PET-OMAD-S (machine-learned potential) gives barium zirconium selenide (Pnma) an average volume per atom of 26.6 A^3/atom. DFT-PBEsol gives MoO<sub>9</sub>W<sub>2</sub> (Cmmm) ((010) in-plane biaxial strain of -4.5%) a computed E<sub>g</sub> (direct) of 0.899 eV. DFT-PBEsol predicts that Hf3ZrO8 (I-42m) has an average volume per atom of 10.9 A^3/atom. DFT (LDA) gives ordered Hf<sub>0.5</sub>Zr<sub>0.5</sub>NbO<sub>4</sub> (P-4m2) ((001) in-plane biaxial strain of +1.5%) (remark: doubtful) an electronic DOS in a window of about ±0.4 eV centered on the Fermi energy of 0.501 states/eV per atom. PET-OMAD-S (machine-learned potential) predicts that GaIn<sub>3</sub>N<sub>7</sub>Sc<sub>3</sub> (R3m) ((0001) in-plane biaxial strain of +1.5%) has an E(ε) − E(0) of 6.795 meV/atom and a mean in-plane normal stress in the tension-positive convention of 6.121 GPa. PET-OMAD-S (machine-learned potential) gives GePSe<sub>3</sub> (P2<sub>1</sub>/c) a frequency of the lowest Γ-point optical mode (negative values denote imaginary frequencies) of 33.88 cm-1. DFT-PBEsol gives Sc3Al2N5 (C2/m) (+1.5% biaxial strain in the (100) plane) an average volume per atom of 10.4 A^3/atom. DFT-r2SCAN gives cubic K2TeBr6 (Fm-3m) an electron band mass of 0.39 m0. PBE+U predicts that FeKTe<sub>2</sub> (C2/c) ((010) in-plane biaxial strain of +3%) has a total magnetic moment per atom of 0.00 Bohr magnetons per atom. PET-MAD-S 1.6 (machine-learned potential) predicts that Cd6S3Se2Te (P4/mmm) has a Hill-averaged shear modulus G<sub>H</sub> of 31.17 GPa, a Young's modulus E in the Hill approximation of 80.96 GPa, an elastic constant C<sub>11</sub> of 106.4 GPa, an elastic constant C<sub>12</sub> of 50.21 GPa, an elastic constant C<sub>13</sub> of 43.06 GPa and an elastic constant C<sub>33</sub> of 117.3 GPa. PET-OMat-S (machine-learned potential) predicts that Hf<sub>2</sub>N<sub>7</sub>Zr<sub>5</sub> (C2/m) (C2/m site ordering, fraction of unlike pairs = 33%) has a formation energy per atom of -1.82 eV per atom. DFT-PBEsol predicts that ordered InP<sub>0.5</sub>As<sub>0.5</sub> (P3m1) has a ρ<sub>calc</sub> of 5.201 g/cm3, a mean nearest-neighbor separation of 2.574 angstrom, an a-axis length of 4.230 angstrom, a c lattice constant of 20.74 angstrom and an avg. NN distance at the In site (4 neighbors) of 2.591 angstrom. DFT (LDA) predicts that a sheet of As4S3Se3 has an ionisation energy of 5.78 eV. DFT-PBEsol predicts that VFeO3 (R32) has an electronic DOS in a window of about ±0.2 eV centered on the Fermi energy of 0.893 states/eV per atom, a spin polarisation near the Fermi level of 2.19 % and a largest on-site spin moment of 3.387 Bohr magnetons. In experiments on InPd2Sr2 (C2/c), a = 10.487, b = 6.035, c = 8.306 Å (Crystal structure determination, on the paper's own axes). DFT-r2SCAN predicts that InPd<sub>2</sub>Sr<sub>2</sub> (C2/c) ((100) in-plane biaxial strain of +3%) has an a-axis length of 10.21 angstrom, a lattice parameter b of 6.237 angstrom, a c lattice constant of 8.617 angstrom, a ρ<sub>calc</sub> of 6.283 g/cm3, a mean nearest-neighbor separation of 2.941 angstrom and a shortest In–X distance (X in the first shell) of 2.790 angstrom. DFT (LDA) predicts that CHf<sub>2</sub>N<sub>2</sub>Zr (Imm2) ((001) in-plane biaxial strain of +2%) has an a-axis length of 3.266 angstrom, a lattice parameter b of 4.610 angstrom, a c lattice constant of 9.506 angstrom, a ρ<sub>calc</sub> of 11.33 g/cm3, a mean nearest-neighbor separation of 2.255 angstrom and a shortest Zr–X distance (X in the first shell) of 2.286 angstrom. PET-OMAD-S (machine-learned potential) gives HgPt<sub>3</sub> (Pm-3m) a frequency of the lowest Γ-point optical mode (negative values denote imaginary frequencies) of 102.8 cm-1. DFT-PBE predicts that CaZn3O4 (Pm) has a hole effective mass m<sub>h</sub>* harmonically averaged over directions of 0.752 m0. MACE-MPA-0+D3(BJ) (machine-learned potential) gives ordered ScIn<sub>0.5</sub>Al<sub>0.5</sub>O<sub>3</sub> (R3) an average volume per atom of 11.1 A^3/atom. DFT-PBEsol predicts that GaInN<sub>3</sub>Y (C2/m) has a ρ<sub>calc</sub> of 7.093 g/cm3, a mean nearest-neighbor separation of 2.185 angstrom, an a-axis length of 14.18 angstrom, a lattice parameter b of 3.313 angstrom, a c lattice constant of 6.487 angstrom and a β angle of the conventional unit cell of 104.1 °. DFT-PBEsol gives IrRu<sub>3</sub> (P-3m1) ((11-20) in-plane biaxial strain of +1%) an average volume per atom of 13.7 A^3/atom. PET-OMat-S (machine-learned potential) predicts that Sb<sub>2</sub>Ta<sub>3</sub>V<sub>3</sub> (Pmm2) has a frequency of the lowest Γ-point optical mode (negative values denote imaginary frequencies) of 86.09 cm-1. r²SCAN+D3(BJ)-ATM gives SrCaZrTiO6 (P-42c) (+2% uniaxial strain along [001], other dimensions held) (remark: doubtful) an electron band mass of 1.31 m0. DFT-PBE gives Pt2Ge (P63/mmc) an average volume per atom of 16.0 A^3/atom. PET-OMat-S (machine-learned potential) gives FePt<sub>3</sub> (P4/mmm) (-0.8% [100] uniaxial strain) an E(ε) − E(0) of 0.424 meV/atom and a σ<sub>uniaxial</sub> (tensile > 0) of -1.142 GPa. In experiments on unstrained MnZn3 (Pm-3m), the volume is 14.38 Å³/atom (diffraction). SevenNet-0 (machine-learned potential) gives MnZn<sub>3</sub> (P4/mmm) ((001) in-plane biaxial strain of -0.8%) an average volume per atom of 13.7 A^3/atom. DFT-r2SCAN predicts that Pt3Zn3Sn2 (Pmm2) has an a-axis length of 4.806 angstrom, a lattice parameter b of 5.982 angstrom, a c lattice constant of 4.643 angstrom, a ρ<sub>calc</sub> of 12.68 g/cm3, a mean nearest-neighbor separation of 2.650 angstrom and a shortest Sn–X distance (X in the first shell) of 2.698 angstrom. DFT-PBE predicts that ordered Ta<sub>0.75</sub>Nb<sub>0.25</sub>NO (Cm) has an electron band mass of 1.43 m0. AM05 predicts that Co<sub>3</sub>FeMnPd<sub>3</sub> (P2/m) has a total magnetic moment per atom of 1.54 Bohr magnetons per atom. rev-vdW-DF2 predicts that CGeSnZr (P3m1) has a formation energy per atom of 0.38 eV per atom. DFT (LDA) gives WNbS₄ (P-6m2, no. 187) (in the WVS₄ lattice) an electronic DOS in a window of about ±0.2 eV centered on the Fermi energy of 0.404 states/eV per atom. Experiment gives SbI3 (R-3) a band gap of 2.3 eV. PBEsol+D3(BJ) gives trigonal antimony triiodide a computed energy band gap of 1.95 eV.